| Crystal | Space group | System | experiment | Method | Remark | Volume [A^3/atom] |
|---|---|---|---|---|---|---|
| TiTa | P3m1, trigonal | - | - | EAM (force field) | - | 17.8 |
| ordered NiGe0.5Si0.5 | Pmc21, orthorhombic | - | - | DFT-PBEsol | - | 12.5 |
| ZnGaAlSe4 | I-4, tetragonal | at p = 0.5 GPa | - | DFT-r2SCAN | - | 23.9 |
| CoFe | Imma, orthorhombic | +1.6% (001) biaxial strain | unstrained CoFe (Pm-3m): volume = 11.66 Å³/atom (diffraction) | DFT-PBEsol | - | 11.1 |
| ordered InAs0.75P0.25 | P-43m, cubic | - | - | CHGNet 0.3.0 (machine-learned potential) | - | 28.8 |
| O3-sodium chromite | - | - | - | SevenNet-l3i5 (machine-learned potential) | not the ground state | 10.7 |
| Ba2FeNbO6 | P4/mmm | - | - | DFT-PBEsol | not the ground state | 13.1 |
| Pt2Cu3Al3 | P-6m2 | - | - | DFT-PBE | - | 15.2 |
| D019 Ti3Sn | P63/mmc, hexagonal | - | - | DFT-PBE | - | 18.3 |
| Sn2GePb7 | Imm2, orthorhombic | - | - | DFT-PBEsol | - | 37.9 |
| GaAl2As3 | I-4m2, tetragonal | - | - | DFT-PBEsol | - | 22.9 |
| ordered HfSn0.5Ge0.5O4 | Immm, orthorhombic | - | - | PET-OMAD-S+D3(BJ) (machine-learned potential) | - | 11.4 |
| Cd5SeTe4 | R3m | - | - | Stillinger-Weber (force field) | - | 32.7 |
| ordered Cd0.75Hg0.25Se | P3m1, trigonal | - | - | Stillinger-Weber (force field) | - | 27.8 |
| ordered CuInSe0.5S1.5 | C2, monoclinic | - | - | DFT-PBEsol | - | 21.5 |
| Si3GeN4SeO | P1, triclinic | P1 site ordering, fraction of unlike pairs = 38% | - | DFT-PBEsol | - | 13.1 |
| PdNiSi2 | Pm | - | - | DFT-PBEsol | - | 13.2 |
| Sc3GaAs4 | P3m1, trigonal | - | - | MACE-MPA-0 (machine-learned potential) | doubtful | 25.5 |
| K2PtBr4 | P4/mmm | +0.8% biaxial strain in the (001) plane | - | PET-OMat-S (machine-learned potential) | - | 36.7 |
| La5Sn3 | P63/mcm, hexagonal | - | - | PBE+D3(BJ) | - | 33.8 |
| ordered AlP0.5As0.5 | P3m1, trigonal | - | - | GFN1-xTB (tight binding) | - | 21.5 |
| Zr3TiO6S2 | Pm | - | - | DFT-PBE | - | 14.7 |
| KAgO | R3m, rhombohedral | - | KAgO (I-4m2): volume = 22.34 Å³/atom (diffraction) | MACE-MPA-0 (machine-learned potential) | - | 20.7 |
| ordered In0.5Al0.5N | P3m1, trigonal | - | - | DFT-PBEsol | - | 12.9 |